As measured, Fe (Im-3m) has an ordered moment of 2.18 μB (for Fe, spin moment, 3d plus 4s, neutron diffraction). When bcc Fe (Im-3m, #229) is calculated with r2SCAN meta-GGA, the electronic DOS in a window of about ±0.2 eV centered on the Fermi energy is 0.751 states/eV per atom, the mean carrier speed at the Fermi energy is 4.377 10⁵ m/s, the spin polarization near the Fermi level is -67.57 % and the maximum spin magnetic moment on a single atom is 2.673 Bohr magnetons. We ran rev-vdW-DF2 on CSi (P-6m2, #187) (starting from the WC-type structure) (remark: doubtful: the cell is unstable against strain in DFT) and found that its C11 is 435.8 GPa, its C12 is 41.54 GPa, its C13 is 63.27 GPa, its C33 is 561.0 GPa and its C44 is -30.54 GPa. When Ge<sub>6</sub>SeTe<sub>5</sub> (Cm, #8) (-1% (001) biaxial strain) is calculated with SCAN, the mean atomic volume is 25.9 Å3/atom. We ran DFT (PBEsol) on GeIrPtSi (Pm, #6) (at the lattice parameters of PtNiGeSi) and found that its mean NN distance is 2.397 Å and its Ir-site bond length averaged over the 10 nearest neighbours is 2.595 Å. When Ni<sub>6</sub>Si<sub>2</sub>Y<sub>3</sub> (Im-3m, #229) (uniaxial [111] strain of +2.4%) is calculated with DFT (PBE), the a-axis length is 8.827 Å, the D<sub>calc</sub> is 6.523 g/cm^3, the mean NN distance is 2.518 Å, the minimum first-shell distance around Si is 2.394 Å and the longest Si bond length in the first coordination shell is 2.444 Å. When CdHgSTe (P-4m2, #115) is calculated with r2SCAN meta-GGA, the bulk modulus is 48 GPa. In experiments on Cu (Fm-3m), the shear modulus is 48 GPa (fcc), the Young's modulus is 117 GPa (bulk material), the C11 is 171 GPa (single crystal, 298 K) and the C12 is 121.4 GPa (A1, single crystal, 298 K, adiabatic). When Cu (Fm-3m, #225) is calculated with optB86b-vdW, the electronic DOS in a window of about ±0.2 eV centered on the Fermi energy is 0.297 states/eV per atom, the mean carrier speed at the Fermi energy is 11.06 10⁵ m/s, the Voigt–Reuss–Hill shear modulus is 53.59 GPa, the Hill Young's modulus E<sub>H</sub> is 143.7 GPa, the C11 is 187.5 GPa and the C12 is 132.2 GPa. When In2GaAlN4 (P3m1) (+0.5% biaxial strain in the (0001) plane) is calculated with GW (G0W0@PBEsol), the calculated band-gap energy is 1.14 eV. When FeBiO3 (perovskite) is measured, the saturation moment per atom is 0.01 μB (in a saturating field, 5 K, weak ferromagnetism of canted antiferromagnet, epitaxial film, SQUID magnetometry). We ran PW91 on FeBiO3 (R3c) (remark: not the ground state) and found that its magnetic moment is 0.63 μB/atom. When Bi<sub>2</sub>GeHg (P3m1, #156) (at the lattice parameters of HgSiBi<sub>2</sub>) is calculated with LDA (VWN), the electronic DOS in a window of about ±0.2 eV centered on the Fermi energy is 0.499 states/eV per atom and the mean carrier speed at the Fermi energy is 4.714 10⁵ m/s. We ran SCAN on Ir<sub>3</sub>Ru<sub>2</sub>Si<sub>10</sub> (I4/mmm, #139) (at the lattice parameters of Ru<sub>2</sub>Co<sub>3</sub>Si<sub>10</sub>) and found that its electronic DOS in a window of about ±0.4 eV centered on the Fermi energy is 0.351 states/eV per atom. We ran DFT (PBE) on delafossite CuInO2 (R-3m) (-1.6% biaxial strain in the (10-10) plane) and found that its lattice strain perpendicular to the (10-10) planes is 1.630 %. When GeS (R3m, #160) (-3% biaxial strain parallel to (0001), zero out-of-plane strain) is calculated with rev-vdW-DF2, the lowest zone-center optical phonon frequency (negative if imaginary) is 139.7 cm^-1. As measured, Al (Fm-3m) has a transverse speed of sound of 3.1 km/s (273 K) and a Debye temperature of 428 K (low-temperature value). We ran r2SCAN meta-GGA on fcc Al and found that its polycrystalline shear wave velocity is 3.984 km s⁻¹ and its θ<sub>D</sub>^el is 526.8 K. When GeN<sub>8</sub>Si<sub>5</sub> (Pm, #6) is calculated with HSE06@PBE, the calculated band-gap energy is 5.71 eV. We ran r2SCAN meta-GGA on Al<sub>2</sub>CoTi (Fm-3m, #225) and found that its E<sub>form</sub> is -0.28 eV/atom. We ran DFT-LDA on defect chalcopyrite In<sub>2</sub>Te<sub>4</sub>Zn (-0.5% (001) biaxial strain) and found that its strain energy E<sub>s</sub> is 0.280 meV/atom and its half-trace of the in-plane stress tensor (compression negative) is -0.264 GPa. We ran HSE06@PBE on a sheet of In3GaSe4 (+4% biaxial strain in its plane) and found that its valence band maximum below the vacuum level is 6.15 eV. As measured, unstrained CdClHO (P63mc) has a = 3.665, c = 10.23 Å (diffraction). We ran DFT (PBE) on CdClHO (P6<sub>3</sub>mc, #186) (uniaxial [11-20] strain of -1.2%) and found that its a-axis length is 3.733 Å, its c lattice constant is 10.73 Å, its D<sub>calc</sub> is 4.264 g/cm^3, its mean NN distance is 1.746 Å, its minimum first-shell distance around Cl is 2.721 Å and its longest Cl bond length in the first coordination shell is 2.841 Å. We ran HSE06@PBE on GaIn<sub>2</sub>Se<sub>3</sub> (C2/m, #12) (-1.5% (001) biaxial strain) and found that its calculated band-gap energy is 1.54 eV. In the lab, Te2Ti (P-3m1) shows a band gap of 0 eV (metallic, no gap). We ran DFT (PBE) on 1T-Te<sub>2</sub>Ti and found that its calculated band-gap energy is 0.00 eV. We ran DFT (PBE) on A15 Mo<sub>3</sub>Pt (Pm-3n, #223) (+2% biaxial strain parallel to (111), zero out-of-plane strain) and found that its strain energy E<sub>s</sub> is 20.39 meV/atom and its half-trace of the in-plane stress tensor (compression negative) is 9.993 GPa. When Ge3Si3N8 (R3) (+1.5% uniaxial strain along [0001], other dimensions held) is calculated with DFT (PBEsol), the mean NN distance is 1.772 Å, the minimum first-shell distance around Si is 1.743 Å and the longest Si bond length in the first coordination shell is 1.790 Å. When half-Heusler ScNiSb (F-43m) is calculated with DFT (PBE), the mean atomic volume is 19.0 Å3/atom.